DFT results

ordered Ti0.5Hf0.5Ta0.5Nb0.5O4 (#2) by GGA-PBE (remark: doubtful) → density of states within about 0.4 eV of the Fermi energy 0.440 states/eV per atom, electron spin polarization in an energy window around E_F 57.03 %
O1-NiO2, two-dimensional (2D) nanosheet, 4 ML by LDA+U → ionization energy 8.72 eV
HfSnS2Se2 (P2/m), sheet, 1 layer by MS2 (remark: doubtful: it includes the strain energy of another functional's geometry) → E_form -0.90 eV atom⁻¹
vacancy-ordered double perovskite Rb2TeCl6, neutral Cl self-interstitial, relative to the pure elements, supercell of 36 atoms by GGA-PBE → ΔE_f 1.19 eV
rock-salt ZnO (Fm-3m), neutral O vacancy, 54-atom cell by HSE06+D3(BJ)-ATM → theoretical largest gap near E_F 1.654 eV, theoretical highest occupied to lowest unoccupied eigenvalue gap 1.654 eV [experiment: undoped ZnO (wurtzite, P63mc): band gap = 3.2 eV]
vacancy-ordered double perovskite SnCs2I6(111) surface, slab thickness = 20.9 Å by GGA-PBE → electron affinity χ 5.29 eV
WN (#186), neutral W monovacancy, supercell of 36 atoms by r²SCAN → density of states within about 0.4 eV of the Fermi energy 0.556 states/eV per atom
fcc Al(110) surface, slab thickness = 14.2 Å by GGA-PBEsol → work function Φ 4.14 eV [experiment: work function = 4.28 eV (fcc, (110) face)]
Li9PN2 (#166) by DFT-LDA → average high-frequency dielectric constant 5.825, isotropically averaged refractive index n(λ → ∞) 2.414
LaOBiTe2 (#129) by GGA-PBEsol → E_form -1.56 eV atom⁻¹
CSi3 (P3m1), B substituting for Si (site 6 of 6), 1 in 24 by PET-OMat-S (machine-learned potential) → substitutional energy -1.43 eV
SnRh2(010) surface (#62), slab thickness = 6.3 Å by revPBE → density of states within about 0.2 eV of the Fermi energy 1.028 states/eV per atom
B19 IrW(100) surface (#51), slab thickness = 6.7 Å by GGA-PBEsol → surface formation energy 3.10 J/m2
ordered W0.5Mo0.5STe (#156), As-on-Te substitution (next to 3 W), substitution level 1/8 by PBE+D3(BJ) → substitutional energy 0.44 eV
Sn2SbS2I3 (Cmc21), sheet, 1 layer by rev-vdW-DF2 → hole effective mass (harmonic mean over directions) 2.191 mₑ
PbSiCTe, sheet by GGA-PBEsol → lattice parameter a 3.807 Å, separation of the outermost nuclei along the surface normal 4.186 Å
ordered CdS0.25Se0.5Te0.25 (#156), neutral Cd monovacancy (next to 3 S and 1 Se), supercell of 32 atoms by DFT-LDA (remark: doubtful) → net spin magnetization integrated over the cell 0.185 Bohr magnetons, largest local magnetic moment (spin contribution) 0.050 Bohr magnetons
Ni2CoSi6(100) surface (#139), slab thickness = 5.7 Å by GGA-PBE → work function Φ 4.93 eV
rutile TiO2 (P42/mnm), neutral Ti vacancy, 24-atom cell by PBE0 → theoretical highest occupied to lowest unoccupied eigenvalue gap 2.070 eV, net spin magnetization integrated over the cell 4 Bohr magnetons, largest local magnetic moment (spin contribution) 0.935 Bohr magnetons
MoW2Ta2 (#107) by GGA-PBEsol (remark: doubtful: it includes the strain energy of another functional's geometry) → E_form -0.12 eV atom⁻¹
ordered CuIn0.5Al0.5O2 (#164) by MACE-MPA-0 (machine-learned potential) → incompressibility 130 GPa
ordered Na0.5Li0.5Ta0.5Nb0.5O3 (#146) by SevenNet-l3i5 (machine-learned potential) → volume 11.8 Å3/atom
BN (#187), two-dimensional (2D) nanosheet, number of layers: 1 by rev-vdW-DF2 (remark: without LO-TO splitting) → maximum zone-center phonon frequency (no LO-TO splitting) 1343 cm-1
hcp Rh by AM05 → density of states within about 0.2 eV of the Fermi energy 1.568 states/eV per atom, average electron speed at the Fermi level 4.202 10⁵ m/s